Calculated properties

Formula  Space group  Case  Method  Remark  Atomic volume [Å³ per atom]  experiment
Ti$_{3}$MoAl$_{2}$  P$\bar{3}$m1, no. 164  -  r²SCAN  -  15.9  -
Pd$_{2}$AgSn$_{2}$  P$\bar{3}$m1, no. 164  -  r2SCAN+SOC  -  19.6  -
V$_{7}$Pt  Im$\bar{3}$m, no. 229  -  r2SCAN+SOC  -  13.3  -
ordered Sr$_{0.5}$Ca$_{0.5}$S$_{2}$  P2/c, no. 13  -  r2SCAN+rVV10  -  24.4  -
HgZnCdSe$_{3}$  Cc, no. 9  +1% uniaxial strain along [010]  r2SCAN+D3(BJ)-ATM  -  26.6  -
CoNiGe$_{4}$  R$\bar{3}$m, no. 166  at 2.5 GPa  PBEsol  -  14.5  -
CdZnGe$_{2}$Sb$_{4}$  I$\bar{4}$, no. 82  -  HISS  -  29.5  -
ordered Cd$_{0.25}$Hg$_{0.75}$Te  I$\bar{4}$2m, no. 121  at 2 GPa  HSE06  -  33.8  -
As$_{2}$OSe$_{2}$  P2$_{1}$, no. 4  -  PBEsol+D3(BJ)  doubtful: this method may have relaxed the cell to another structure than the given one  19.3  -
ordered Ta$_{0.5}$Nb$_{2.5}$Fe  I4/mmm, no. 139  -  MS-PBEl  -  16.2  -
BaCdBiF  P4/nmm, no. 129  -  r²SCAN  -  27.0  -
CdGaAsS  R3m  -  HISS  -  23.6  -
AlB2-type magnesium diboride  P6/mmm, no. 191  -1.5% uniaxial strain along [11-20]  LDA  -  9.1  unstrained MgB2 (P6/mmm): volume 9.68 Å³/atom (diffraction)
W$_{3}$MoS$_{5}$Se$_{3}$  P3m1, no. 156  -0.8% uniaxial strain along [11-20]  CHGNet 0.3.0+D3(BJ) (machine-learned potential)  -  18.3  -
Li$_{5}$PS  P4/mmm, no. 123  +1.6% uniaxial strain along [001]  r2SCAN+D3(BJ)-ATM  -  13.9  -
Sr$_{2}$HfO$_{4}$  Pbam, no. 55  -1.5% biaxial strain in the (001) plane  PBEsol  -  14.3  -
Ga3P2As  P3m1  -2.25% biaxial strain in the (0001) plane  PET-OMAD-S (machine-learned potential)  -  20.2  -
KAuSe2  P4/mbm  -2% biaxial strain in the (100) plane  PET-MAD-S 1.6 (machine-learned potential)  -  27.3  unstrained KAuSe2 (P4/mbm): volume 27.16 Å³/atom (diffraction)
La$_{2}$AgIn$_{3}$  P3m1, no. 156  at 6 GPa  MS1  -  25.1  -
YLuTaAsO$_{8}$  I$\bar{4}$m2, no. 119  -  PET-OMAD-S (machine-learned potential)  -  13.8  -
Ni5SbTe2  I4/mmm  -  LDA  -  16.0  -
Y$_{2}$W$_{2}$S$_{9}$  P$\bar{1}$, no. 2  -  PET-OMAD-S (machine-learned potential)  -  21.1  -
NaLi$_{2}$PBr$_{6}$  R$\bar{3}$, no. 148  -  PET-OMat-S (machine-learned potential)  -  27.3  -
LaAuS$_{2}$  Pmma, no. 51  -  MACE-MPA-0 (machine-learned potential)  -  25.1  -
Ca$_{2}$PtAu  Amm2, no. 38  -  rSCAN  -  24.0  -
ZrAl$_{2}$Si$_{2}$  P$\bar{3}$m1, no. 164  -  r2SCAN-L  -  18.0  -
LiSb$_{3}$O$_{4}$Cl$_{2}$  Amm2, no. 38  +2% biaxial strain in the (100) plane  PBEsol  -  16.7  -
Ni$_{2}$In$_{3}$  P$\bar{3}$m1, no. 164  -0.8% uniaxial strain along [11-20]  PBEsol  -  17.3  unstrained Ni2In3 (P-3m1): volume 17.65 Å³/atom (diffraction)
YGaH$_{6}$  R$\bar{3}$m, no. 166  -  HISS  -  8.6  -
TaFeNiAl  I$\bar{4}$m2, no. 119  -  r²SCAN  -  13.2  -
Zr2TaSe4Te2  C2/m  -  rVV10  -  27.0  -
ordered Co$_{2}$Si$_{0.5}$Ge$_{0.5}$  Imma, no. 74  -  MACE-MPA-0 (machine-learned potential)  -  11.8  -